DFT results

YCuAl (P-62m, #189), (11-20) surface
functional: DFT (r2SCAN)
E_surf: 1.5 J/m²

RhIrPt (P4/nmm, #129)
functional: DFT (r2SCAN)
calculated density: 18.85 g/cm^3
E_compound − E_competing phases: 3 meV per atom
atomisation energy per atom: 6.11 eV atom⁻¹
electronic DOS g(EF): 1.22 per eV per atom

NaCuAl2Te4 (I-4, #82)
functional: hybrid DFT (HSE06)
theoretical band-gap energy: 2.3 eV

Pb3O4 (P42/mbc)
functional: hybrid DFT (HSE06)
mean atomic volume: 19 Å³/atom
measured: volume = 18.20 Å³/atom (293 K, diffraction)

(H3O)3(NO2)(NO3)4 (P63, #173)
functional: r2SCAN+rVV10
total magnetic moment per atom: 0.0 μB/atom

LiZn5V5O17(SO4) (P1, #1)
functional: r2SCANh
theoretical band-gap energy: 3.6 eV

Li16V3S11 (R-3m, #166)
functional: hybrid DFT (HSE06)
theoretical minimum direct energy gap: 3.17 eV

Al16Hf7GeO40 (Pmm2)
functional: r2SCAN0
enthalpy of formation: -3.4 eV atom⁻¹

VFeRuAl (F-43m, #216), (110) surface, no spin
functional: DFT (r2SCAN)
E_surf: 3.0 J/m²

Bi2Mg6O9 (Aem2)
functional: r2SCAN+U
calculated density: 5.94 g/cm^3

Hf16Ti6IrAsO48 (Cmmm)
functional: DFT (r2SCAN)
shear modulus μ: 107 GPa
Young's modulus: 278 GPa

β′-arsenic telluride
functional: r2SCAN+rVV10
total magnetic moment per atom: 0.0 μB/atom

Li2Ga2SiTe2S4 (I-42d)
functional: derived from HSE06, and from the study of doping limits (r2SCAN, against HSE06's band edges)
doping-limit window width: 0.91 eV

Li6Zn6V5SbO24 (P1, #1)
functional: DFT (r2SCAN)
shear modulus μ: 23 GPa
Young's modulus: 63 GPa

RaRhAl4 (P4/nbm, #125)
functional: DFT (r2SCAN)
mean atomic volume: 25 Å³/atom

Cd3SeS2 (Immm, #71)
functional: DFT (r2SCAN)
incompressibility: 78 GPa

CaAgN (I4/mmm, #139), neutral N vacancy, N-rich
functional: DFT (r2SCAN)
formation energy: 0.8 eV

Sn2TeSe (R-3m)
functional: r2SCAN+rVV10
enthalpy of formation: -0.3 eV atom⁻¹

NiAs-type manganese antimonide
functional: DFT (r2SCAN)
incompressibility: 55 GPa

TiNi2Hg3 (Fd-3m)
functional: DFT (r2SCAN)
calculated density: 12.89 g/cm^3
E_compound − E_competing phases: 152 meV per atom
atomisation energy per atom: 2.64 eV atom⁻¹
electronic DOS g(EF): 0.41 per eV per atom

Tl2TaF7 (P21/c, #14)
functional: DFT (r2SCAN)
enthalpy of formation: -3.0 eV atom⁻¹

LiGaGe2N4 (I-4)
functional: hybrid DFT (HSE06)
total magnetic moment per atom: 0.0 μB/atom

Mg12TiV5O18 (C2/m, #12)
functional: r2SCAN+U
remark: the magnetic order is undecided
total magnetic moment per atom: 0.0 μB/atom

TmAl2Ge2 (P4/nmm, #129)
functional: DFT (r2SCAN)
enthalpy of formation: -0.2 eV atom⁻¹

Ta11WB6 (Cm, #8)
functional: DFT (r2SCAN)
total magnetic moment per atom: 0.0 μB/atom

PtTi15O32 (Fmmm, #69), neutral O vacancy, O-rich
functional: DFT (r2SCAN)
formation energy: 2.7 eV

RbHf3NbN5 (R3m, #160)
functional: DFT (r2SCAN)
total magnetic moment per atom: 0.0 μB/atom

HfTi2Si6 (Cmcm), (023) surface
functional: DFT (r2SCAN)
work function Φ: 4.8 eV

Ag3Sn5P6 (I-42m, #121)
functional: DFT (r2SCAN)
electronic dielectric permittivity εel (r2SCAN meta-GGA): 15.48

MnCo2NiAl4 (R-3m)
functional: DFT (r2SCAN)
largest atomic magnetic moment: 3.31 Bohr magnetons
volume magnetization μ0M: 0.64 T
magnitude of the spin polarization at the Fermi level: 28 %
energetic preference for ferromagnetism over the lowest-lying alternative ordering: 28 meV per magnetic atom

PtZn3 (I4/mmm), (110) surface
functional: DFT (r2SCAN)
work function Φ: 4.4 eV

CsTi18Ru2Bi8O (P-3m1, #164)
functional: hybrid DFT (HSE06)
theoretical band-gap energy: 0.0 eV